| crystal | symmetry | system | method | calculated electronic band gap [eV] | experiment |
|---|---|---|---|---|---|
| PdScAlTe5 | C2/m | no spin | r2SCAN+rVV10 | 0.00 | - |
| Fe₄TaTi₃Sb₄ | P4̄3m | - | r2SCAN meta-GGA | 0.00 | - |
| Mn2PbAs | P-3m1 | - | r2SCAN meta-GGA | 0.00 | - |
| AgHg2AlSe4 | I-42m | - | r2SCAN+rVV10 | 0.43 | - |
| SnCdLiNaS₄ | Pc | - | HSE06 with spin-orbit coupling | 3.24 | - |
| antifluorite diberyllium carbide | - | - | r2SCAN+rVV10 | 1.49 | - |
| Cu2P2O7 | Cmcm | - | HSE06 hybrid DFT | 4.15 | - |
| Pt₅Ti₃ | Amm2 | - | r2SCAN meta-GGA | 0.00 | - |
| CaB₂C₂ | I4/mcm | - | HSE06 hybrid DFT | 0.98 | - |
| Cr₃LaAs₃ | P4/nmm | - | r2SCAN+rVV10 | 0.00 | - |
| Ag2Zn2SiO5 | Ibam | - | r2SCAN meta-GGA | 0.80 | - |
| bismuth sesquioxide | I4̄3d | - | DD-r2SCANH with spin-orbit coupling | 4.61 | Bi2O3 (P21/c): optical gap 2.79 eV (at an unstated temperature, by diffuse reflectance, on a powder of microrods) |